DFT results

1. rhombohedral Pb5Hg3S4Se4 in R3m, rhombohedral: DFT-PBE formation energy -0.30 eV/atom
2. TaNb3Se8 in P2/m: DFT-PBEsol lattice constant a 5.741 Å, lattice constant b 3.401 Å, lattice constant c 13.05 Å, density 7.116 g/cm³, mean distance to the nearest neighbour 2.547 Å, β of the conventional cell 90.02 °
3. monoclinic NiFe in C2/m, monoclinic: DFT (LDA) density of states within about 0.2 eV of the Fermi level 0.836 states/eV per atom, mean Fermi velocity 3.146 10⁵ m/s, spin polarisation near the Fermi level -61.89 %, largest spin moment on one atom 2.674 μB [expt.: NiFe (alloy, Fm-3m): ordered moment 2.6 μB (for Fe, neutron diffuse scattering)]
4. rhombohedral TaZr3N4 in R-3m, rhombohedral: PET-OMat-S (machine-learned potential) (remark: without LO-TO splitting) highest zone-center phonon 513 cm-1
5. orthorhombic ordered Hg0.25Mg0.75S0.5Se0.5 in Cmm2, orthorhombic: DFT-PBEsol electron effective mass 0.16 m_e
6. Ti2ZnSn in Pmmm: DFT-PBE lowest optical phonon at the zone centre (negative if imaginary) 103.8 cm⁻¹
7. trigonal Ni5Cu3In4 in P3m1, trigonal, +2% strain along [0001], no Poisson relaxation: DFT-PBEsol density of states within about 0.4 eV of the Fermi level 0.560 states/eV per atom, energy relative to the unstrained cell 3.781 meV/atom, uniaxial stress, positive in tension 4.356 GPa
8. tetragonal ZrNbC2 in P4/mmm, tetragonal: PBE+rVV10L density of states within about 0.2 eV of the Fermi level 0.321 states/eV per atom, mean Fermi velocity 6.603 10⁵ m/s
9. GeSi2 in P-3m1, +2.4% uniaxial strain along [1-100]: GFN1-xTB (tight binding) hole mass (harmonic mean over directions) 0.229 m_e, energy relative to the unstrained cell 4.437 meV/atom, uniaxial stress, positive in tension 2.611 GPa
10. PtSn2S6, two-dimensional (2D) nanosheet: DFT (LDA) formation energy -0.50 eV/atom
11. tetragonal TiCo2Al in P4/mmm, tetragonal, +2% (110) biaxial strain: DFT-PBE magnetic moment 0.23 μB/atom [expt.: unstrained TiCo2Al (L2_1, Fm-3m): saturation moment per atom 0.175 μB]
12. trigonal CaZrO3 (calcium zirconium oxide) in P3m1, trigonal, -2% (0001) biaxial strain: GW (G₀W₀@PBE) computed smallest direct gap 5.335 eV
13. trigonal TiSn3S4Se4 in P3m1, trigonal, +1% [0001] uniaxial strain: PBE+D3(BJ) energy relative to the unstrained cell 0.066 meV/atom, uniaxial stress, positive in tension 0.311 GPa
14. FeCoNi2 in F-43m: DFT-PBE (remark: doubtful: it includes the strain energy of another functional's geometry) formation energy 0.05 eV/atom
15. orthorhombic KYTi2O6 in Amm2, orthorhombic: SevenNet-0 (machine-learned potential) (remark: without LO-TO splitting) highest zone-center phonon 722 cm-1
16. rhombohedral SrZrPd2Bi2 in R3m, rhombohedral, +1% [1-100] uniaxial strain: DFT-PBEsol volume 24.9 Å³/atom
17. PbZrO3 in Amm2, +1% biaxial strain in the (010) plane: DFT-PBEsol energy relative to the unstrained cell 1.693 meV/atom, mean in-plane stress, positive in tension 2.103 GPa
18. hexagonal LaGa2 in P6/mmm, hexagonal, at the lattice parameters of LaCu2: DFT-PBEsol resistivity times mean free path, ρλ (in the basal plane) 18.44 10⁻¹⁶ Ω m², resistivity times mean free path, ρλ (along c) 10.45 10⁻¹⁶ Ω m²
19. rhombohedral In3Ga3AlSb7 in R3m, rhombohedral, -2% [0001] uniaxial strain: CHGNet 0.3.0 (machine-learned potential) energy relative to the unstrained cell 0.700 meV/atom, uniaxial stress, positive in tension -0.332 GPa
20. trigonal HfSiGe2 in P3m1, trigonal: MACE-MPA-0 (machine-learned potential) formation energy 0.22 eV/atom
21. Sr2RuNbO6 in P4/mmm: DFT-PBEsol density of states within about 0.2 eV of the Fermi level 0.290 states/eV per atom, spin polarisation near the Fermi level -24.75 %, largest spin moment on one atom 0.764 μB
22. cubic TiOsTe in F-43m, cubic: DFT-PBEsol Poisson's ratio (Hill average) 0.334, longitudinal speed of sound in a polycrystal 4.954 km/s, transverse speed of sound in a polycrystal 2.471 km/s, elastic Debye temperature 310.1 K
23. tetragonal Li2InFeO4 in I-4m2, tetragonal: DFT-PBE (remark: doubtful: it includes the strain energy of another functional's geometry) formation energy -1.57 eV/atom
24. tetragonal Mg2ZnO3 in I4/mmm, tetragonal, +1.6% (001) biaxial strain: optB88-vdW hole mass (harmonic mean over directions) 0.975 m_e, energy relative to the unstrained cell 4.670 meV/atom, mean in-plane stress, positive in tension 4.519 GPa